Simulation summary

## Se2Y [Immm]
HSE06 results
calculated lowest direct bandgap: 1.608 eV

## BaCo2O6Pb [P-6m2], spins ferromagnetic
r²SCAN results
total magnetic moment per atom: 0.20 μB per atom

## Cd3Dy [I4/mmm], -2.4% uniaxial strain along [110]
PBEsol results
electronic density of states near the Fermi level (within about 0.4 eV): 1.402 states/eV per atom
strain energy per atom: -15.19 meV atom⁻¹
longitudinal stress in uniaxial tension (+) or compression (−): -0.890 GPa

## Sr2Nb2O7 [Cmc21], -3% uniaxial strain along [100], other dimensions held
PBEsol results
calculated band gap: 2.81 eV
lab value: unstrained Sr2Nb2O7 (layered perovskite, Cmc21): band gap = 3.9 eV

## Pt3Co4Ni [Pm]
MACE-MPA-0 (machine-learned potential) results
isotropic shear modulus μ (Hill approximation): 96.46 GPa
VRH Young's modulus: 253.4 GPa
Poisson's ratio (Voigt–Reuss–Hill average): 0.314
longitudinal wave speed c_L in a polycrystal: 5.029 km s⁻¹
v_t (polycrystal): 2.621 km s⁻¹
Debye temperature Θ_D from the average sound velocity: 371.3 K

## Ca4As2BrI [R-3m]
r²SCAN results
Debye temperature Θ_D from the average sound velocity: 260.1 K

## C3Se8 [P-1], at 1 GPa
r²SCAN results
direction-averaged hole mass m_h (harmonic mean): 0.867 m_e

## AlGeMn [Pmmn], spins up-down-up-down
HSE06 results
electronic density of states near the Fermi level (within about 0.4 eV): 0.329 states/eV per atom
maximum atom-resolved spin moment: 3.397 μB
lab value: AlGeMn (P4/nmm): ordered moment = 1.4 μB (powder, for Mn, neutron diffraction)

## AlGePS [P3m1]
rSCAN results
direction-averaged hole mass m_h (harmonic mean): 0.503 m_e

## Au2CaGeS2Se2 [C2], +2.4% biaxial strain in the (100) plane
r²SCAN+D3(BJ) results
average volume per atom: 24.8 Å3/atom

## Au2GdSi2 [P4/nmm]
PBEsol+SOC results
electronic density of states near the Fermi level (within about 0.2 eV): 0.488 states/eV per atom
maximum atom-resolved spin moment: 6.699 μB
largest magnitude of the atomic orbital moment μ_L: 0.123 μB

## Co4InSc5 [P4/mmm]
PBEsol results
average volume per atom: 16.0 Å3/atom

## TaC [P-62m], on the lattice of TaN
PBEsol results
electronic density of states near the Fermi level (within about 0.2 eV): 0.662 states/eV per atom

## Cd3Fe4Ge [P4/mmm]
TM results
electronic density of states near the Fermi level (within about 0.2 eV): 0.855 states/eV per atom
spin polarization near E_F: -48.13 %
maximum atom-resolved spin moment: 2.657 μB

## TiW4 [I4/m]
PET-OMat-S (machine-learned potential) results
elastic tensor component C44: 83.49 GPa
Poisson's ratio (Voigt–Reuss–Hill average): 0.339
longitudinal wave speed c_L in a polycrystal: 4.778 km s⁻¹
v_t (polycrystal): 2.357 km s⁻¹
Debye temperature Θ_D from the average sound velocity: 312.2 K

## AlIn6P5Sb2 [R3m]
r²SCAN results
average volume per atom: 27.5 Å3/atom

## HgSe3Sn3Te [Amm2], on the lattice of PbSn3TeSe3
HSE06 results
calculated band gap: 0.00 eV

## Hf2InP [P63/mmc]
HSE06 results
remark: doubtful: it includes the strain energy of another functional's geometry
E_form: -0.88 eV atom⁻¹

## triclinic Mg2O7V2, -0.5% uniaxial strain along [010]
r²SCAN+rVV10 results
average volume per atom: 11.9 Å3/atom
lab value: unstrained Mg2O7V2 (P-1): volume = 12.13 Å³/atom (diffraction)

## C54 Si2Ti [Fddd], +1.5% shear strain between [100] and [001]
HSE06 results
electronic density of states near the Fermi level (within about 0.2 eV): 0.267 states/eV per atom

## TaS2 [Fmm2], started as Fmm2
r²SCAN+rVV10 results
E_form: -1.25 eV atom⁻¹
lab value: TaS2 (phase not stated): formation enthalpy = -354 kJ/mol (298.15 K)

## Au2Nb [P6/mmm], +3% biaxial strain in the (0001) plane
HSE06 results
calculated band gap: 0.00 eV

## BaCa3O4 [Pm-3m]
HSE06 results
average volume per atom: 16.1 Å3/atom

## BaBi2O6 [C2/c]
r²SCAN results
E_form: -1.50 eV atom⁻¹